DFT results

Task: estimate the r2SCAN meta-GGA result for La2P4O13 (lanthanum tetraphosphate) in C222_1, orthorhombic.
Answer: energy separation between the two highest valence bands 0.00 eV

Q: What does r2SCAN meta-GGA give for TlSrIO6 in P312, trigonal?
A: The energy separation between the two highest valence bands is 0.00 eV.

Task: estimate the r2SCAN meta-GGA result for K5LiGe2O7 in P2_1/c, monoclinic.
Answer: mean Bader effective charge QB of K 0.84 e, mean Bader effective charge QB of Li 0.89 e, mean Bader effective charge QB of Ge 2.35 e and mean Bader effective charge QB of O -1.40 e

Task: estimate the r2SCAN+U result for Li2CeCmMo4O16 in P-4, tetragonal.
Answer: net magnetic moment 8 μB per formula unit and μ0M 0.30 T

Q: What does r2SCAN+rVV10 give for TaSe2 (tantalum(IV) selenide) in C2/m, monoclinic?
A: The plasma frequency is 2.73 eV, the RMS Fermi velocity is 3.96 ×10⁵ m/s, the figure of merit ρ0λ is 28.1 ×10⁻¹⁶ Ω m², the lowest plasma frequency ωp is 1.44 eV, the maximum plasma frequency is 4.16 eV and the ρ0λ along the best axis is 13.1 ×10⁻¹⁶ Ω m².
Experimentally, TaSe2 (P63/mmc) has a plasma energy of 0.746 eV (single crystal, along c, polarised reflectivity).

Q: What does r2SCAN meta-GGA give for BaIr2Al3 in Cmcm, orthorhombic?
A: The unscreened free-carrier plasma energy ħω_p is 3.26 eV, the smallest principal value of unscreened ħω_p is 2.87 eV, the energy of the lowest plasmon mode is 13.47 eV, the LSPR quality factor −ε′/ε″ (λ = 633 nm) is 0.40, the percentage of solar radiation absorbed by an opaque slab is 44 % and the luminous transmittance T_lum for a 10 nm thin film is 39 %.

Q: What does r2SCAN+rVV10 give for Rb2TcBr4Cl2 in I4/mmm, tetragonal?
A: The net magnetic moment μ is 0.00 Bohr magnetons per atom.

Task: estimate the r2SCAN+rVV10 result for MoOF4 (molybdenum tetrafluoride oxide) in P2_1/c, monoclinic.
Answer: modulus of elasticity in shear 9.7 GPa, Young's modulus 24.5 GPa, ν 0.26, D_calc 3.71 g/cm³, bulk modulus 16.8 GPa and elastic anisotropy (universal index) 0.26

Q: What does r2SCAN meta-GGA give for SrPd3Te in I4mm, tetragonal?
A: The unscreened free-carrier plasma energy ħω_p is 3.44 eV, the energy of the lowest plasmon mode is 11.88 eV, the percentage of solar radiation absorbed by an opaque slab is 50 %, the luminous transmittance T_lum for a 10 nm thin film is 32 %, the energy width ΔE of the hyperbolic window is 0.00 eV and the average interband ε₂ between 800 and 2500 nm is 19.

Q: What does r2SCAN meta-GGA give for CaLa2IrO6 in P2_1/c, monoclinic?
A: The volume per atom is 13.7 Å³ per atom.

Task: estimate the r2SCAN+rVV10 result for TiSiTe in P4/nmm, tetragonal.
Answer: formation energy from the elements -0.70 eV/atom

Task: estimate the r2SCAN meta-GGA result for Ni5Si2 in C2/c, monoclinic.
Answer: abs. cross section per particle volume (small sphere in water, 400–700 nm) 22 μm²/μm³ and abs. cross section per particle volume (small sphere in water, 700–1350 nm) 5.6 μm²/μm³

Q: What does r2SCAN meta-GGA give for alpha-BIBO?
A: The elastic constant C11 is 214 GPa, the elastic constant C12 is 67.6 GPa, the elastic constant C13 is 66.1 GPa, the elastic constant C22 is 46.5 GPa, the elastic constant C23 is 10.5 GPa and the elastic constant C33 is 132 GPa.

Q: What does r2SCAN meta-GGA give for TiCo6P4 in P-6m2?
A: The μ0M is 0.38 T and the spin polarization at the Fermi level is 62 %.

Q: What does r2SCAN meta-GGA give for Ca3Ni6Zn2 in Im-3m, cubic (remark: metallic, and in good metals electrons carry most of the heat)?
A: The Pugh ratio (K/G) is 1.91, the speed of sound (longitudinal) is 5.06 km/s, the shear sound velocity is 2.81 km/s, the mean sound velocity vm is 3.13 km/s, the T_Debye is 372 K and the κ_min is 0.95 W/(m·K).

Task: estimate the r2SCAN meta-GGA result for dhcp iron(I) hydride.
Answer: per-atom electron population of the occupied Fe(3d) states 6.8, occupied Fe 3d band center relative to the Fermi level -2.93 eV, per-atom electron population of the occupied H(1s) states 1.2 and occupied H 1s band center relative to the Fermi level -8.12 eV

Task: estimate the r2SCAN meta-GGA result for Hf2Co2Pt2ZnAl in P-4m2, tetragonal.
Answer: ρλ along the worst axis 23.0 ×10⁻¹⁶ Ω m²

Q: What does r2SCAN+rVV10 give for Au3Sn2Bi2 in C2/m, monoclinic?
A: The ρλ along the worst axis is 20.7 ×10⁻¹⁶ Ω m².

Q: What does r2SCAN+rVV10 give for AgBi5Se8 in F-43m, cubic?
A: The band gap pressure coefficient is -8.3 meV/GPa, the calculated dE_g/d ln V is 0.43 eV, the calculated logarithmic volume derivative of the minimum direct bandgap is 0.12 eV and the bulk modulus is 51.5 GPa.

Task: estimate the r2SCAN+U result for CoTi4(PO4)6 in R-3.
Answer: Pugh ratio (K/G) 2.05, speed of sound (longitudinal) 7.94 km/s, shear sound velocity 4.32 km/s, mean sound velocity vm 4.82 km/s, T_Debye 618 K and κ_min 1.7 W/(m·K)

Task: estimate the r2SCAN meta-GGA result for AgGeS2 in Pmn2_1, orthorhombic.
Answer: abs. cross section per particle volume (small sphere in water, 400–700 nm) 13 μm²/μm³ and abs. cross section per particle volume (small sphere in water, 700–1350 nm) 4.9 μm²/μm³

Task: estimate the r2SCAN+rVV10 result for C12H8N4S4Zn in C2/c, monoclinic.
Answer: band gap pressure coefficient -91.1 meV/GPa, calculated dE_g/d ln V 0.84 eV and bulk modulus 9.2 GPa

Task: estimate the r2SCAN meta-GGA result for Ti11Rh4Zn9 in Cmmm, orthorhombic.
Answer: Ti–Rh nearest-neighbor distance 2.50 angstrom, dNN(Zn–Zn) 2.66 angstrom, Rh–Zn nearest-neighbor distance 2.70 angstrom and Ti–Zn nearest-neighbor distance 2.71 angstrom

Task: estimate the r2SCAN meta-GGA result for Ir2NbGa in I4/mmm, tetragonal.
Answer: DOS at the Fermi level (SOC included) 0.22 per eV per atom